DFT results

- fcc platinum, (001)-oriented surface, 9.9 Å thick film: r2SCAN+SOC work function Φ 5.67 eV; vs lab value: Pt (fcc, Fm-3m): work function 5.65 eV (298 K)
- trigonal dititanium carbide (R$\bar{3}$m), (11$\bar{2}$0)-oriented surface, 4.6 Å thick film: DFT (LDA) work function Φ 2.90 eV
- B2S2Te, neutral Te vacancy in a sheet, 35-atom cell: DFT-PBE (remark: doubtful) work function Φ 3.65 eV
- Ta3MoCo2 (Fmm2), (110) surface, 8.6 Å film: DFT-PBE work function Φ 4.33 eV
- FeNiS$_{2}$, 2D sheet: DFT (LDA) work function Φ 4.93 eV
- titanium monoboride (Pnma), (010)-oriented surface, 4.6 Å thick film: DFT-r2SCAN work function Φ 3.84 eV
- Pd$_{2}$Pt (I4/mmm), (001)-oriented surface, 11.9 Å thick film: DFT-PBE work function Φ 5.06 eV
- Pt2Mo-type Ni$_{2}$V, (100)-oriented surface, 5.0 Å thick film: DFT-PBEsol work function Φ 4.50 eV
- CoLaSi (P4/nmm), (100)-oriented surface, 8.0 Å thick film: DFT-PBEsol work function Φ 3.06 eV; vs lab value: CoLaSi (P4/nmm): work function 2.7 eV
- B20 RuGe (P213), (001) surface, 9.8 Å film: PBE+rVV10L work function Φ 4.65 eV
- CN$_{2}$Nb$_{2}$Ta (Imm2), (010)-oriented surface, 8.8 Å thick film: DFT-PBEsol work function Φ 3.06 eV
- CoNi$_{3}$Pt$_{2}$, slab model of the (100) surface, film thickness ~13 Å, plane indexed on the ordered lattice, Pd replacing the outermost Pt atoms: DFT-PBE work function Φ 4.87 eV